PBEsol run on NaSbF6 [Fm-3m] finished: computed Eg (direct) = 4.971 eV
LDA run on Hg2Ir [P4/mmm, #123] finished: cell volume per atom = 20.5 Å³/atom
PBEsol run on zircon-type YAsO4 [I41/amd] finished: elastic modulus C44 = 62.07 GPa, Γ-point frequency of the computational cell's topmost phonon branch = 863.0 1/cm, Poisson's ratio (Hill) = 0.318, polycrystalline longitudinal sound velocity = 6.636 km/s, polycrystalline transverse sound velocity = 3.429 km/s, Debye temperature derived from elastic moduli = 484.9 K
SevenNet-l3i5 (machine-learned potential) run on TiTa3C4 [Cmmm, #65] finished: formation energy from the elements = -0.74 eV/atom
HSE06@PBE run on Al2InPAs2 [P3m1, #156], uniaxial strain ∥ [1-100]: -2.25%, transverse dimensions constant finished: computed energy band gap = 1.33 eV
GW (G0W0@PBEsol) run on AlInO3 [R3m, #160] finished: computed Eg (direct) = 4.247 eV
PBEsol run on Ge3Sn [P-4m2, #115] finished: cell volume per atom = 25.7 Å³/atom
PBEsol run on hcp Cd [P63/mmc, #194], (10-10) in-plane biaxial strain of +0.75% finished: average vF = 13.31 10⁵ m/s, intraband plasma frequency ωp (isotropic average) = 7.941 eV, orientationally averaged ρλ figure of merit = 12.09 10⁻¹⁶ Ω m², direction-averaged in-plane stress σip (positive for tension) = 0.890 GPa
r2SCAN run on AlB2-type MoB2 finished: cell volume per atom = 8.8 Å³/atom; vs expt.: volume = 8.36 Å³/atom (diffraction)
LDA run on L11 CuNi finished: electronic DOS in a window of about ±0.2 eV centered on the Fermi energy = 0.800 states/eV per atom, average vF = 3.688 10⁵ m/s
LDA run on PbS [F-43m] finished: energy relative to the rock-salt phase = 317.4 meV/atom
r2SCAN run on InCuAu [F-43m, #216] finished: electronic DOS in a window of about ±0.2 eV centered on the Fermi energy = 0.385 states/eV per atom, average vF = 11.24 10⁵ m/s
PBEsol run on wurtzite BP finished: electron effective mass m* = 0.34 mₑ; vs expt.: BP (zincblende, F-43m): electron mass = 0.67 m_e (300 K)
PBEsol run on Hg2Na [P6/mmm, #191] finished: elastic modulus C13 = 17.18 GPa, elastic modulus C33 = 45.51 GPa, elastic modulus C44 = 9.44 GPa, Poisson's ratio (Hill) = 0.324, polycrystalline longitudinal sound velocity = 2.260 km/s, polycrystalline transverse sound velocity = 1.154 km/s
GLLB-SC run on AlAs, -1% strain applied along the [111] axis finished: computed Eg (direct) = 3.247 eV; vs expt.: unstrained AlAs (F-43m): smallest direct gap = 3.02 eV (300 K)
PBEsol run on RuVN [P4/nmm, #129] finished: electronic DOS in a window of about ±0.2 eV centered on the Fermi energy = 0.769 states/eV per atom, arithmetic mean of the Voigt and Reuss shear moduli = 182.3 GPa, E_VRH = 460.6 GPa, elastic modulus C11 = 570.0 GPa, elastic modulus C12 = 208.0 GPa, elastic modulus C13 = 215.1 GPa